Simulation summary

DFT (PBEsol) run on WRu [R3] (remark: doubtful) finished: resistivity ρ at 300 K = 293.8 uOhm cm
rev-vdW-DF2 run on MgCd2F6 [P-31m] finished: reciprocal of the direction-averaged inverse hole effective mass = 1.835 m_e
DFT (PBEsol) run on BaPt3Ag2 [P6/mmm] finished: DOS within ~0.2 eV of EF = 0.352 states/eV per atom, G_Hill = 56.88 GPa, E_VRH = 149.4 GPa, C11 = 207.4 GPa, C12 = 93.81 GPa, C13 = 86.54 GPa
HSEsol run on V3MoW [Cmcm] finished: volume = 13.7 Å3/atom
rVV10 run on As2S3 [Pmn21], on the lattice of P2S3 finished: computed energy gap = 1.03 eV [experimental value: unstrained As2S3 (amorphous): optical gap 2.32 eV (300 K, liquid quenched)]
hybrid DFT (HSE06) run on monoclinic Ba2BiTaO6, -2% uniaxial strain along [001] finished: computed lowest direct band-gap energy E_dir = 3.528 eV [experimental value: Ba2BiTaO6 (R-3): band gap 3.2 eV (film, 40 nm, optical absorption)]
DFT (r2SCAN) run on RbNaS [P4/nmm], -0.5% uniaxial strain along [001] finished: volume = 27.7 Å3/atom [experimental value: unstrained RbNaS (P4/nmm): volume 27.78 Å³/atom (diffraction)]
DD-RSH-CAM run on CaSnO2S [P4mm] finished: computed lowest direct band-gap energy E_dir = 2.418 eV